Simulation summary

When Ba2ZrTiO6 (space group Amm2) is calculated with GGA-PBEsol, the lattice constant a is 8.082 Å, the lattice constant b is 5.834 Å, the lattice constant c is 5.866 Å, the density is 6.120 g/cm³ and the mean distance to the nearest neighbour is 2.125 Å.

When bcc Fe (space group Im-3m) is calculated with GGA-PBE, the lattice constant a is 2.837 Å, the density is 8.126 g/cm³ and the mean distance to the nearest neighbour is 2.457 Å. Experiment gives it a = 2.866 Å (α, cI2, 298 K) and a density of 7.9 g/cm³ (99.95% pure).

We ran r²SCAN on Al8P2As3Sb3 (space group P3m1) (-2.4% uniaxial strain parallel to [0001]) and found that its lattice constant a is 4.118 Å, its lattice constant c is 26.42 Å, its density is 3.714 g/cm³, its mean distance to the nearest neighbour is 2.460 Å, its shortest distance from Al to its first shell of neighbours is 2.351 Å and its longest distance from Al to its first shell of neighbours is 2.633 Å.

We ran rev-vdW-DF2 on Sn4SSe3 (space group Pm) (+2% uniaxial strain along [001]) and found that its lattice constant a is 4.415 Å, its lattice constant b is 4.154 Å, its lattice constant c is 11.82 Å, its density is 5.699 g/cm³, its mean distance to the nearest neighbour is 2.744 Å and its shortest distance from Sn to its first shell of neighbours is 2.642 Å.

We ran GGA-PBEsol on GeSi3 (space group P3m1) (under biaxial strain of -2.4% in the (0001) plane) and found that its lattice constant a is 3.769 Å, its lattice constant c is 6.434 Å, its density is 3.291 g/cm³, its mean distance to the nearest neighbour is 2.333 Å, its shortest distance from Si to its first shell of neighbours is 2.323 Å and its longest distance from Si to its first shell of neighbours is 2.398 Å.

When VMnP (space group P4/nmm) (under biaxial strain of +1% in the (110) plane) is calculated with GGA-PBE, the lattice constant a is 3.471 Å, the lattice constant c is 6.123 Å, the density is 6.160 g/cm³, the mean distance to the nearest neighbour is 2.380 Å, the shortest distance from V to its first shell of neighbours is 2.424 Å and the longest distance from V to its first shell of neighbours is 2.727 Å.

When MgCd2CoO4 (space group Cm) is calculated with GGA-PBEsol, the lattice constant a is 5.830 Å, the lattice constant b is 3.373 Å, the lattice constant c is 11.14 Å, the density is 5.640 g/cm³, the mean distance to the nearest neighbour is 2.018 Å and the β of the conventional cell is 90.22 °.

We ran r²SCAN on monoclinic HfO2 (under biaxial strain of -1.5% in the (001) plane) and found that its lattice constant a is 5.016 Å, its lattice constant b is 5.082 Å, its lattice constant c is 5.341 Å, its density is 10.39 g/cm³, its mean distance to the nearest neighbour is 2.043 Å and its shortest distance from O to its first shell of neighbours is 2.008 Å. Experiment gives HfO2 (P21/c) a = 5.116, b = 5.172, c = 5.295 Å (on the paper's own axes). Experiment gives unstrained HfO2 (monoclinic, baddeleyite type, P21/c) a density of 10.108 g/cm³ (298 K, X-ray density).

When Bi3SbSeTe5 (space group Cm) (-1% biaxial strain in the (100) plane) is calculated with PBE+D3(BJ), the lattice constant a is 20.36 Å, the lattice constant b is 4.269 Å, the lattice constant c is 7.404 Å, the density is 7.617 g/cm³, the mean distance to the nearest neighbour is 3.006 Å and the shortest distance from Se to its first shell of neighbours is 2.838 Å.

When Al6SiGe (space group P-6m2) (+1.5% uniaxial strain parallel to [1-100]) is calculated with GGA-PBE, the lattice constant a is 5.742 Å, the lattice constant c is 4.756 Å, the density is 3.247 g/cm³, the mean distance to the nearest neighbour is 2.814 Å, the shortest distance from Ge to its first shell of neighbours is 2.825 Å and the longest distance from Ge to its first shell of neighbours is 2.917 Å.

When Sr2Hf7O16 (space group R-3) is calculated with GGA-PBE, the lattice constant a is 6.403 Å, the lattice constant c is 26.77 Å, the density is 8.807 g/cm³, the mean distance to the nearest neighbour is 2.118 Å, the shortest distance from Hf to its first shell of neighbours is 2.036 Å and the longest distance from Hf to its first shell of neighbours is 2.317 Å.

When SrFe2Al2O6 (space group I4cm) is calculated with PBE+U, the lattice constant a is 10.01 Å and the lattice constant c is 6.625 Å.

When Al2NP (space group P3m1) (at 10 GPa) is calculated with GGA-PBE, the lattice constant a is 3.405 Å, the lattice constant c is 11.27 Å, the density is 2.902 g/cm³, the mean distance to the nearest neighbour is 2.016 Å, the shortest distance from N to its first shell of neighbours is 1.860 Å and the longest distance from N to its first shell of neighbours is 2.015 Å.

We ran GGA-PBEsol on CsVBr3 (space group P6_3/mmc) (remark: not the ground state) and found that its lattice constant a is 7.454 Å, its lattice constant c is 6.385 Å, its density is 4.578 g/cm³, its mean distance to the nearest neighbour is 2.826 Å, its shortest distance from Cs to its first shell of neighbours is 3.728 Å and its longest distance from Cs to its first shell of neighbours is 3.907 Å. Experiment gives it a = 7.56, c = 6.32 Å (CsNiCl3 type).

We ran DFT-LDA on NiPtF6 (space group R-3) (-1.5% biaxial strain in the (0001) plane) and found that its lattice constant a is 4.696 Å, its lattice constant c is 13.65 Å, its density is 7.026 g/cm³, its mean distance to the nearest neighbour is 1.926 Å, its shortest distance from Ni to its first shell of neighbours is 1.924 Å and its longest distance from Ni to its first shell of neighbours is 1.924 Å. Experiment gives unstrained NiPtF6 (LiSbF6 type, R-3) a = 4.94, c = 13.69 Å (powder) and a density of 6.35 g/cm³ (powder).

When SnSiGe2 (space group P31m) (under biaxial strain of -1.5% in the (0001) plane) is calculated with GGA-PBEsol, the lattice constant a is 7.009 Å, the lattice constant c is 6.832 Å, the density is 5.005 g/cm³, the mean distance to the nearest neighbour is 2.439 Å, the shortest distance from Si to its first shell of neighbours is 2.396 Å and the longest distance from Si to its first shell of neighbours is 2.524 Å.

We ran r²SCAN on Ti2Ru4PtAl3 (space group R3m) (-1.5% uniaxial strain parallel to [0001]) and found that its lattice constant a is 4.301 Å, its lattice constant c is 25.81 Å, its density is 9.350 g/cm³, its mean distance to the nearest neighbour is 2.552 Å, its shortest distance from Ru to its first shell of neighbours is 2.491 Å and its longest distance from Ru to its first shell of neighbours is 3.043 Å.

When Cd2HgS2Se (space group P3m1) (at 0.5 GPa) is calculated with GGA-PBE, the lattice constant a is 4.262 Å, the lattice constant c is 20.87 Å, the density is 5.751 g/cm³, the mean distance to the nearest neighbour is 2.598 Å, the shortest distance from Se to its first shell of neighbours is 2.645 Å and the longest distance from Se to its first shell of neighbours is 2.682 Å.

We ran PBE+U on Sr2MnGe2O8 (space group P4bm) and found that its lattice constant a is 8.611 Å and its lattice constant c is 5.284 Å.

We ran GGA-PBEsol on SnSi5C2Ge4 (space group Pm) and found that its lattice constant a is 7.405 Å, its lattice constant b is 3.055 Å, its lattice constant c is 9.388 Å, its density is 4.498 g/cm³, its mean distance to the nearest neighbour is 2.159 Å and its β of the conventional cell is 94.25 °.

When SiO2 (space group C222_1) is calculated with DFT-LDA, the lattice constant a is 4.913 Å, the lattice constant b is 8.847 Å, the lattice constant c is 8.146 Å, the density is 2.254 g/cm³, the mean distance to the nearest neighbour is 1.607 Å and the shortest distance from Si to another atom is 1.602 Å. In the lab, SiO2 (C2221) shows a = 5.034, b = 8.755, c = 8.212 Å (diffraction, on the paper's own axes) and a density of 2.26 g/cm³ (α-tridymite, natural mineral).

We ran PBE+U on EuAuIn4 (space group Cmcm) and found that its lattice constant a is 4.719 Å, its lattice constant b is 17.36 Å and its lattice constant c is 7.665 Å. Measurements on it find a = 4.608, b = 17.045, c = 7.546 Å (296 K, diffraction, on the paper's own axes).

We ran GGA-PBEsol on an isolated sheet of SnPtS4 and found that its lattice constant a is 3.593 Å, its lattice constant b is 6.207 Å, its mean distance to the nearest neighbour is 2.411 Å, its height between the outermost atoms is 2.797 Å, its shortest distance from Pt to its first shell of neighbours is 2.380 Å and its longest distance from Pt to its first shell of neighbours is 2.385 Å.

We ran DFT-LDA on Pt2PdNiSi4 (space group Pm) and found that its lattice constant a is 5.418 Å, its lattice constant b is 3.501 Å, its lattice constant c is 5.853 Å, its density is 9.986 g/cm³, its mean distance to the nearest neighbour is 2.358 Å and its β of the conventional cell is 90.22 °.

We ran GGA-PBE on Al4Ta3C6 (space group R-3m) and found that its lattice constant a is 3.260 Å, its lattice constant c is 48.02 Å, its density is 8.146 g/cm³ and its mean distance to the nearest neighbour is 2.071 Å.

When PdNiSi2 (space group P2_1/m) (under biaxial strain of +0.5% in the (001) plane) is calculated with GGA-PBEsol, the lattice constant a is 5.348 Å, the lattice constant b is 3.433 Å, the lattice constant c is 5.789 Å, the density is 6.915 g/cm³, the mean distance to the nearest neighbour is 2.328 Å and the shortest distance from Pd to its first shell of neighbours is 2.430 Å.

We ran GGA-PBE on Pr5Co2In4 (space group Pbam) and found that its lattice constant a is 8.255 Å, its lattice constant b is 18.51 Å and its lattice constant c is 3.748 Å.

We ran GGA-PBEsol on LiLu2Pt (space group Fm-3m) and found that its lattice constant a is 6.794 Å, its density is 11.69 g/cm³, its mean distance to the nearest neighbour is 2.942 Å, its shortest distance from Pt to its first shell of neighbours is 2.942 Å and its longest distance from Pt to its first shell of neighbours is 2.942 Å.

We ran GGA-PBEsol on Nb2AsP (space group Imm2) (-1.5% uniaxial strain parallel to [010]) and found that its lattice constant a is 3.373 Å, its lattice constant b is 3.352 Å, its lattice constant c is 11.51 Å, its density is 7.443 g/cm³, its mean distance to the nearest neighbour is 2.540 Å and its shortest distance from Nb to its first shell of neighbours is 2.518 Å.

When SnSeN2S (space group I-4m2) (+1% uniaxial strain along [110]) is calculated with GGA-PBEsol, the lattice constant a is 3.566 Å, the lattice constant c is 12.17 Å, the density is 5.533 g/cm³, the mean distance to the nearest neighbour is 2.104 Å, the shortest distance from S to its first shell of neighbours is 2.503 Å and the longest distance from S to its first shell of neighbours is 2.540 Å.

When BiFeO3 (space group C2/m) is calculated with GGA-PBEsol (remark: not the ground state), the lattice constant a is 17.27 Å, the lattice constant b is 7.760 Å, the lattice constant c is 5.357 Å, the density is 9.124 g/cm³, the mean distance to the nearest neighbour is 2.015 Å and the β of the conventional cell is 107.9 °. As measured, BiFeO3 (R3c) has a density of 8.31 g/cm³ (polycrystal, pycnometer).

When SrTiO3 (space group Imma) is calculated with r²SCAN, the lattice constant a is 5.532 Å, the lattice constant b is 7.819 Å, the lattice constant c is 5.538 Å, the density is 5.087 g/cm³ and the mean distance to the nearest neighbour is 2.098 Å. Experiment gives SrTiO3 (Pm-3m) a density of 5.122 g/cm³ (293 K).